DFT results

## AlPSiS (No. 156)
r²SCAN+D3(BJ) results
C13: 11.02 GPa
C33: 31.06 GPa
C44: 7.70 GPa
VRH Poisson's ratio: 0.243

## Ba₂PtNiSb₂ (No. 187)
GGA-PBEsol results
C13: 31.86 GPa
C33: 75.60 GPa
C44: 24.89 GPa
largest atomic spin magnetic moment: 0.161 Bohr magnetons
VRH Poisson's ratio: 0.324
longitudinal sound velocity v_l (polycrystalline): 3.507 km/s

## VSi2 (I4/mmm), on the lattice of VGe2
GGA-PBEsol results
C13: 33.12 GPa
C33: 225.6 GPa
C44: 144.8 GPa
VRH Poisson's ratio: 0.119
longitudinal sound velocity v_l (polycrystalline): 7.394 km/s
polycrystalline transverse sound velocity: 4.863 km/s
measured: unstrained VSi2 (P6222): Poisson's ratio = 0.158 (single crystal, Hill average of measured single-crystal elastic constants), transverse speed of sound = 5.535 km/s (ultrasonic); unstrained VSi2 (P6422): longitudinal speed of sound = 8.76 km/s (by ultrasonic measurement)

## Ti₂CoAg (No. 139)
r²SCAN results
remark: doubtful
C13: 111.0 GPa
C33: 150.9 GPa
C44: 74.92 GPa
largest atomic spin magnetic moment: 1.321 Bohr magnetons
VRH Poisson's ratio: 0.330
longitudinal sound velocity v_l (polycrystalline): 4.979 km/s

## Sr₃Fe₂O₄Cl₂ (No. 139)
r²SCAN results
C13: 35.99 GPa
C33: 82.27 GPa
C44: 39.77 GPa
largest atomic spin magnetic moment: 3.476 Bohr magnetons
VRH Poisson's ratio: 0.250
longitudinal sound velocity v_l (polycrystalline): 5.272 km/s
measured: ordered moment = 2.82 μB (for Fe)

## Al₄NPAs₂ (No. 115)
GGA-PBEsol results
C13: 70.71 GPa
C33: 113.2 GPa
C44: 56.84 GPa
median energy of optical transitions: 4.589 eV
VRH Poisson's ratio: 0.283
empirically estimated Vickers hardness: 7.119 GPa

## SrPb₂Te₃ (No. 164), using the SrSn₂Te₃ cell parameters
HSE results
C13: 37.84 GPa
C33: 68.13 GPa
C44: 42.13 GPa
VRH Poisson's ratio: 0.270
longitudinal sound velocity v_l (polycrystalline): 3.370 km/s
polycrystalline transverse sound velocity: 1.891 km/s

## C6H8FNS2 (P41)
rVV10 results
C13: 11.96 GPa
C33: 18.43 GPa
C44: 11.42 GPa
VRH Poisson's ratio: 0.296

## VNi₆Ge₆ (No. 191)
r²SCAN results
C13: 107.3 GPa
C33: 368.2 GPa
C44: 76.42 GPa
largest atomic spin magnetic moment: 2.097 Bohr magnetons
VRH Poisson's ratio: 0.294
longitudinal sound velocity v_l (polycrystalline): 5.656 km/s

## Mg₂HgZnS₄ (No. 156)
GGA-PBEsol results
C13: 45.04 GPa
C33: 104.3 GPa
C44: 16.59 GPa
VRH Poisson's ratio: 0.359
longitudinal sound velocity v_l (polycrystalline): 4.639 km/s
polycrystalline transverse sound velocity: 2.177 km/s

## RbNaBa₂P₂ (No. 115)
AM05 results
C13: 13.33 GPa
C33: 49.76 GPa
C44: 6.16 GPa
VRH Poisson's ratio: 0.324
longitudinal sound velocity v_l (polycrystalline): 3.359 km/s
polycrystalline transverse sound velocity: 1.713 km/s

## CdHgS₂ (No. 123)
DFT-LDA results
C13: 58.87 GPa
C33: 159.1 GPa
C44: 29.49 GPa
VRH Poisson's ratio: 0.326
longitudinal sound velocity v_l (polycrystalline): 4.205 km/s
polycrystalline transverse sound velocity: 2.137 km/s

## 9R-zinc monosulfide
GGA-PBEsol results
C13: 46.40 GPa
C33: 148.0 GPa
C44: 29.08 GPa
VRH Poisson's ratio: 0.310
longitudinal sound velocity v_l (polycrystalline): 5.438 km/s
polycrystalline transverse sound velocity: 2.855 km/s
measured: ZnS (F-43m): Poisson's ratio = 0.32 (295 K, Voigt-Reuss-Hill average of measured elastic constants), transverse speed of sound = 2.78 km/s (from the shear modulus and density); ZnS (phase not stated): longitudinal speed of sound = 5.51 km/s

## Sr₂TeCl₂ (No. 166)
rev-vdW-DF2 results
C13: 10.15 GPa
C33: 18.02 GPa
C44: 6.92 GPa
VRH Poisson's ratio: 0.277

## MgHgCdS3 (P3m1)
GGA-PBEsol results
C13: 42.13 GPa
C33: 91.58 GPa
C44: 14.60 GPa
VRH Poisson's ratio: 0.370
longitudinal sound velocity v_l (polycrystalline): 4.078 km/s
polycrystalline transverse sound velocity: 1.850 km/s

## NiCo₆Al (No. 123)
r²SCAN results
C13: 156.1 GPa
C33: 254.3 GPa
C44: 141.0 GPa
largest atomic spin magnetic moment: 2.027 Bohr magnetons
VRH Poisson's ratio: 0.329